PW91 predicts that the (110) surface plane of Fe2PdPt in #47 (thickness t = 8.7 Å) has a net magnetic moment of 1.67 μB/atom.
PBE gives a (001) film of HfNi4As2 (about 8 Å thick (on the ordered crystal's own axes), with Co for the outermost Ni) a net magnetic moment of 0.40 μB/atom.
PBEsol predicts that the (110) surface plane of Fe2NiRu in #123 (thickness t = 4.2 Å) has a net magnetic moment of 1.92 μB/atom.
PBE gives a (110) slab of iron monoaluminide (around 8 Å in thickness) a net magnetic moment of 0.68 μB/atom.
r2SCAN gives a 2D sheet of Br3Cl3CrTi a net magnetic moment of 0.50 μB/atom.
r2SCAN predicts that Heusler Co2SnTi in #225 has a net magnetic moment of 0.50 μB/atom. In experiments on Co2SnTi (Fm-3m), the saturation moment per atom is 0.49 μB.
PBEsol gives MnReSb8 in #1 a net magnetic moment of 0.16 μB/atom.
LDA predicts that Mn2CoNi in P4/mmm has a net magnetic moment of 2.08 μB/atom.
PBEsol gives the (11-20) surface plane of NiPd in #166 (thickness t = 4.0 Å) a net magnetic moment of 0.60 μB/atom.
AM05 gives CoMoSi in #216 a net magnetic moment of 0.20 μB/atom.
PBEsol gives hcp nickel in #194 a net magnetic moment of 0.62 μB/atom. Experiment gives Ni (Fm-3m) a saturation moment per atom of 0.6 μB (bulk value).
PBE predicts that the (100) surface of tetragonal Fe2As in P4/nmm (9.2 Å film) has a net magnetic moment of 1.40 μB/atom.
RPBE gives the (11-20) surface plane of CoRh in #187 (thickness t = 8.0 Å) a net magnetic moment of 1.37 μB/atom.
PBEsol gives the (110) surface of MnAl in P4/mmm (15.5 Å film) a net magnetic moment of 1.17 μB/atom.
WC predicts that cobalt in #225 has a net magnetic moment of 1.61 μB/atom. When it is measured, the saturation moment per atom is 1.8 μB (fcc).
PBEsol predicts that the (100) surface plane of zirconium cobalt hydride in #63 (thickness t = 5.3 Å) has a net magnetic moment of 0.11 μB/atom.